First-principles data

With r2SCAN, we obtain for LaRh$_3$B$_2$ [P6/mmm] a bulk modulus of elasticity of 210 GPa, a modulus of elasticity in shear of 98 GPa and an E of 254 GPa.
With r2SCAN+rVV10, we obtain for YCI [C2/m] a bulk modulus of elasticity of 31 GPa, a modulus of elasticity in shear of 17 GPa and an E of 42 GPa. When it is measured, the bulk modulus is 37 GPa (layered monoclinic C2/m, 300 K, neutron powder diffraction under pressure).